Calculated properties

FeAgLiF6 in C2
functional: r²SCAN+U
energy advantage of parallel spin alignment over the best alternative arrangement: -4 meV per magnetic atom

Eu2TeBr2 in P-3m1
functional: r²SCAN+rVV10
total magnetic moment per atom: 2.8 Bohr magnetons per atom

VCrSrO5 in C2/c
functional: r²SCAN+U
formation energy per atom: -2.7 eV/atom

Pt2TlS3 in P-3m1
functional: hybrid DFT (HSE06)
theoretical direct band gap: 1.58 eV

MnBeSiTe4 in I-4
functional: r²SCAN+rVV10
total magnetic moment per atom: 0.0 Bohr magnetons per atom

SnAuCs2 in I-42m, NM calculation
functional: DFT (r2SCAN)
mean atomic volume: 52 Å^3/atom

Sr2SbI in R-3m
functional: hybrid DFT (HSE06)
theoretical electronic band gap: 1.7 eV

Bi2OS2 in P4/nmm
functional: DFT (r2SCAN)
electronic part of the relative permittivity at the r²SCAN level: 13.56

CaCo2B2 in I4/mmm
functional: a calculation of the electrons' pair interaction (RPA screening on LDA's bands, with Morel-Anderson retardation)
effective Coulomb repulsion μ* at a phonon energy scale of 25 meV: 0.04

Gd2Co17 in R-3m
functional: DFT (r2SCAN)
ρ_calc: 9.10 g/cc
decomposition energy ΔE_d (compound minus competing phases): -20 meV per atom
E_coh per atom: 4.71 eV/atom
density of states at the Fermi level: 0.86 per eV per atom
experimental value: density 8.87 g/cm³ (Th2Zn17 type, single crystal)

CdI2-type GeI2
functional: hybrid DFT (HSE06)
theoretical direct band gap: 2.61 eV
experimental value: band gap 2.59 eV (optical measurement)

LaCN2Cl in P21/m
functional: r²SCAN+rVV10
ρ_calc: 4.50 g/cc
decomposition energy ΔE_d (compound minus competing phases): -65 meV per atom
E_coh per atom: 6.10 eV/atom

GdIrPt in Imma
functional: DFT (r2SCAN)
total magnetic moment per atom: 2.4 Bohr magnetons per atom

scheelite-type W2GdNaO8 in I-4
functional: DFT (r2SCAN)
remark: the magnetic order is undecided
maximum atomic magnetic moment μ_max: 6.90 μ_B
magnetic polarization J: 0.53 T
energy advantage of parallel spin alignment over the best alternative arrangement: 0.0 meV per magnetic atom

MnZn3 in P4/mmm
functional: DFT (PBE)
mean atomic volume: 14 Å^3/atom
experimental value: MnZn3 (Pm-3m): volume 14.38 Å³/atom (diffraction)

AlZr4Si in P4/mcc
functional: DFT (r2SCAN)
ρ_calc: 5.76 g/cc
decomposition energy ΔE_d (compound minus competing phases): 24 meV per atom
E_coh per atom: 5.76 eV/atom
density of states at the Fermi level: 0.73 per eV per atom

CrSbO4 in I41md
functional: r²SCAN+U+rVV10
formation energy per atom: -2.0 eV/atom

Nb5S8 in R3m
functional: DFT (PBE)
formation energy per atom: -1.1 eV/atom

LuCuOTe in P4/nmm
functional: r²SCAN+rVV10
formation energy per atom: -2.0 eV/atom

AuLaSeS in Pbcm
functional: r²SCAN+rVV10
mean atomic volume: 23 Å^3/atom

TiK2P2 in Ibam
functional: DD-r²SCANH
theoretical electronic band gap: 1.4 eV

Cs2TeI5Br in I4mm
functional: r²SCAN+rVV10
formation energy per atom: -1.0 eV/atom

Co2Pa3 in R-3
functional: DFT (r2SCAN)
theoretical electronic band gap: 0.0 eV

ThTe2I2 in C2/m
functional: r²SCAN+D4
mean atomic volume: 41 Å^3/atom
experimental value: volume 39.44 Å³/atom (diffraction)